When Mn2PtGe (P4/mmm) (-1.2% uniaxial strain along [100]) is calculated with r2SCAN, the volume is 14.9 A^3/atom.
When Pb₂TeI₂ (R-3m, #166) is calculated with LDA, the volume is 36.6 A^3/atom.
When elemental chlorine (R-3m, #166) is calculated with LDA, the volume is 24.8 A^3/atom. As measured, Cl (Cmce) has a volume of 28.35 Å³/atom (100 K, diffraction).
We ran r2SCAN on YScSi (I4/mmm, #139) and found that its volume is 22.9 A^3/atom.